[hybrid DFT (HSE06)] monoclinic S4 Sn1 V1 (P21/c, no. 14), neutral S vacancy (Vac_S) (next to 1 S and 1 V), 24-atom cell, μi = μi(pure element) (remark: doubtful: it includes the strain energy of another functional's geometry): formation energy = 0.06 eV
[SevenNet-l3i5 (machine-learned potential)] rhombohedral Ge5 Si4 Sn1 (R3m, no. 160), neutral Li in an interstitial position (Li_i), 30-atom cell, μi = μi(pure element): formation energy = -0.06 eV
[DFT-PBEsol] stannite-type Cu2HgSiTe4, S atom occupying a Te lattice site (S_Te), 1 out of 16: substitution energy = -0.45 eV
[DFT (r2SCAN)] orthorhombic Sc1 Sn1 Zn1(100) (Pnma, no. 62), 13.3 Å slab: work function = 4.38 eV
[DFT (r2SCAN)] tetragonal Pt5 Ru1(101) (P4/mmm, no. 123), 8.0 Å slab: work function = 5.36 eV
[GAM] orthorhombic Ba1 Ni1 Si1(001) (Cmce, no. 64), 15.0 Å slab: work function = 3.71 eV
[MS0] Nb2Ru3Al (P4/mmm), (110) surface, 4.4 Å film: density of states within about 0.2 eV of the Fermi level = 0.802 states/eV per atom
[HLE17] hexagonal Ag2 Pd1 Sn1(11-20) (P-6m2, no. 187), 4.5 Å slab: work function = 4.86 eV
[PET-OMat-S (machine-learned potential)] alpha-copper indium diselenide: volume = 25.4 Å³/atom [measured: volume = 24.30 Å³/atom (293 K, diffraction)]
[DFT (r2SCAN)] SrAg2Te2 (C2/c), (110) surface, 9.7 Å film: calculated smallest direct gap = 1.397 eV
[DFT (r2SCAN)] Ga3AlP3As (Pm), Ge substituting for Al, 1 in 4: lattice constant a = 6.391 Å, lattice constant b = 3.898 Å, lattice constant c = 6.753 Å, mean distance from the doped site to its 4 nearest neighbours = 2.447 Å, change in volume per atom = 0.515 %
[hybrid DFT (HSE06)] trigonal Bi1 Br6 Hg1 Rb1 (P312, no. 149): calculated band gap = 3.43 eV
[hybrid DFT (HSE06)] trigonal Au3 Cs1 S2 (P-3m1, no. 164), P atom occupying a S lattice site (P_S), 1 out of 12: substitution energy = 1.52 eV
[DFT-PBEsol] monoclinic calcium metavanadate (CaV2O6) (C2/m, no. 12), Re atom occupying a vanadium lattice site (Re_V), Re doping level: 16.7% (remark: doubtful: the cell isn't fully relaxed): net spin moment of the cell = 0.000 μB, largest spin moment on one atom = 0.233 μB
[r²SCAN+D3(BJ)] monoclinic Cd2 O1 S1(010) (Cm, no. 8), 9.7 Å slab: electron affinity = 4.63 eV
[r²SCAN+D3(BJ)] orthorhombic K1 Na2 P1(010) (Pmmn, no. 59), 6.4 Å slab: surface energy = 0.44 J/m2
[AM05] Ti4Pt3NiGe4 (Amm2), Sb substituting for Ge (next to 4 Pt), 1 in 8: calculated widest gap near the Fermi level = 0.686 eV, calculated gap between filled and empty levels = 0.000 eV
[DFT (r2SCAN)] Hf3Au5 (P4/mmm), (110) surface, 9.9 Å film: density of states within about 0.2 eV of the Fermi level = 0.429 states/eV per atom
[r²SCAN+SOC] monoclinic Ga1 In7 P7 Sb1 (Cm, no. 8), neutral native P interstitial (P_i), 32-atom cell, μi = μi(pure element) (remark: doubtful: it includes the strain energy of another functional's geometry): formation energy = 2.52 eV
[hybrid DFT (HSE06)] hexagonal cadmium telluride: calculated widest gap near the Fermi level = 1.545 eV, calculated gap between filled and empty levels = 1.545 eV [measured: CdTe (P63mc): band gap = 1.47 eV (film, UV-Vis absorption)]
[hybrid DFT (HSE06)] monoclinic Mg1 Se5 Sn4 (C2/m, no. 12), Ge atom occupying a Sn lattice site (Ge_Sn) (site 2 of 2), 1 out of 12: density of states within about 0.4 eV of the Fermi level = 0.028 states/eV per atom
[DFT (LDA)] tetragonal Mg1 N4 Zr3 (I4/mmm, no. 139): density of states within about 0.4 eV of the Fermi level = 0.220 states/eV per atom
[DFT-PBEsol] orthorhombic sodium hydrogen selenide (NaHSe) (Ama2, no. 40): density = 2.680 g/cm³, mean distance to the nearest neighbour = 1.970 Å, mean distance from Na to its 4 nearest neighbours = 2.934 Å
[hybrid DFT (HSE06)] monoclinic Co2 Ge4 Hf3(010) (C2/m, no. 12), 6.0 Å slab: calculated band gap = 0.00 eV
[r²SCAN+D4+SOC] trigonal La3 P2 S1 (P-3m1, no. 164), neutral P vacancy (V_P), 54-atom cell, μi = μi(pure element) (remark: doubtful: it includes the strain energy of another functional's geometry): formation energy = 4.31 eV
[DFT (LDA)] SrCu2SiS4 (I-42m), Ge substituting for Si, 1 in 4 (remark: doubtful: it includes the strain energy of another functional's geometry): substitution energy = 1.12 eV
[BEEF-vdW] triclinic Mg1 Pd8 Pt2 (P-1, no. 2), neutral Pt vacancy (V_Pt), calculated in a cell of 33 atoms: density of states within about 0.4 eV of the Fermi level = 1.296 states/eV per atom
[optB88-vdW] hexagonal Bi1 In1 Mg14 (P-6m2, no. 187), Ag atom occupying a Mg lattice site (Ag_Mg) (next to 1 Bi, 1 In and 10 Mg), 1 out of 42 (remark: doubtful: it includes the strain energy of another functional's geometry): substitution energy = -0.38 eV
[DFT (r2SCAN)] tetragonal Ca4 N1 Sn2 (I41/amd, no. 141): formation energy = -0.86 eV/atom
[DFT (r2SCAN)] triclinic Ge2 S9 Se1 Sn8 (P1, no. 1), neutral Sn antisite on the S site (Sn_S) (site 5 of 9), 40-atom cell, μi = μi(pure element) (remark: doubtful: it includes the strain energy of another functional's geometry): formation energy = 2.10 eV
[hybrid DFT (HSE06)] tetragonal Ag1 Cu2 Pt1(100) (I4/mmm, no. 139), 6.0 Å slab (remark: doubtful: it includes the strain energy of another functional's geometry): surface energy = 1.36 J/m2
[hybrid DFT (HSE06)] cubic cadmium sulfide (F-43m, no. 216), Ge atom occupying a S lattice site (Ge_S), 1 out of 16 (remark: doubtful: the run may have ended in a false, metastable or unconverged electronic or spin state): calculated widest gap near the Fermi level = 0.553 eV, calculated gap between filled and empty levels = 0.132 eV [measured: undoped CdS (sphalerite, F-43m): band gap = 2.42 eV (298 K)]